| formula | symmetry | system | expt. | method | remark | result |
|---|---|---|---|---|---|---|
| MgCdHgTe3 | Cm | - | - | r2SCAN | without LO-TO splitting | top zone-centre optical mode 248 cm⁻¹ |
| Nb2NiSi2 | P4/mbm | - | - | HSE06 | - | frequency of the lowest Γ-point optical mode (negative values denote imaginary frequencies) 94.36 cm⁻¹ |
| Gd2Si2O7 | C2/m | P = 5 GPa | - | PBEsol | - | largest O–ligand distance in the first coordination shell 1.641 Å; volumetric change -3.654 % |
| TiAuIn2 | P4/mmm | - | - | r2SCAN | - | ρ 10.30 g cm⁻³; mean nearest-neighbor separation 2.976 Å; lattice parameter a 4.327 Å; unit cell dimension c 4.087 Å; average of the 12 shortest interatomic distances from the In site 3.004 Å |
| Te2P2S | R-3m | - | - | r²SCAN+D4 | - | cell volume per atom 23.3 Å³/atom |
| In3Ga2Al2As7 | R3m | same cell size and shape as In3Ga2Al2P7 | - | r2SCAN | - | calculated E_g 0.91 eV |
| TaRh | P4/mmm | - | - | PBEsol+DMFT | - | largest persistent d-electron local moment in the paramagnet 0.000 Bohr magnetons; instantaneous d-shell moment (maximum over sites) 1.254 Bohr magnetons; mass enhancement m*/m 1.035 |
| NaYSeTe | I212121 | - | - | r2SCAN | doubtful: it relaxed to a cell whose proportions differ from the given one's by over 8%; without LO-TO splitting | top zone-centre optical mode 226 cm⁻¹ |
| NbMo2Ru | Ama2 | - | - | vdW-DF3-opt2 | - | calculated E_g 0.00 eV |
| ordered Y2NBr1.5Cl1.5 | Cm | - | - | MS1 | - | ΔH_f -2.15 eV per atom |
| Li5Ag3 | Cmmm | - | - | r2SCAN | - | ρ 4.646 g cm⁻³; mean nearest-neighbor separation 2.734 Å; lattice parameter a 6.724 Å; cell length b 8.729 Å; unit cell dimension c 4.364 Å; average of the 12 shortest interatomic distances from the Li site 2.867 Å |
| Pt2AuZn3 | P4/mmm | at 4.5 GPa | - | AM05 | - | DOS near E_F (about ±0.2 eV) 0.258 states/eV per atom |
| BaScPt2Zn | I-4m2 | - | - | PBEsol | - | ΔH_f -0.80 eV per atom |
| In2S | P-3m1 | - | - | r2SCAN | doubtful | DOS near E_F (about ±0.4 eV) 0.311 states/eV per atom |
| defect chalcopyrite MgGa2Se4 | - | - | - | PET-MAD-S 1.6 (machine-learned potential) | without LO-TO splitting | top zone-centre optical mode 288 cm⁻¹ |
| AgPt2Zn | I-4m2 | same cell size and shape as RhPt2Zn | - | HSE03 | - | calculated E_g 0.00 eV |
| Ca3P2O8 | C2/m | - | - | HISS+SOC | - | calculated E_g 8.54 eV |
| TaW3B4 | Pmm2 | - | - | PBEsol | - | cell volume per atom 10.5 Å³/atom |
| ordered Sc0.5Al0.5N | P4/mmm | - | - | r2SCAN | without LO-TO splitting | top zone-centre optical mode 654 cm⁻¹ |
| Hf3Ru6In2Ga | Immm | - | - | HSE06 | - | DOS near E_F (about ±0.4 eV) 0.650 states/eV per atom; ΔH_mix relative to HfRu2In (Fm-3m) and HfRu2Ga (Fm-3m) 7.205 meV per atom |
| tetragonal InTe | I4/mcm | - | formation enthalpy -71.2 kJ/mol (298.15 K, direct synthesis in a calorimetric bomb) | LDA | doubtful: it includes the strain energy of another functional's geometry | ΔH_f -0.21 eV per atom |
| Cs2AuI | Fm-3m | - | - | rSCAN | - | calculated direct band gap 3.406 eV |
| Co4HfV3 | Im-3m | - | - | WC | doubtful: it includes the strain energy of another functional's geometry | ΔH_mix relative to CoV (Pm-3m) and CoHf (Pm-3m) 65.55 meV per atom |
| TaCuGe | P4/nmm | - | - | PBEsol | - | cell volume per atom 14.4 Å³/atom |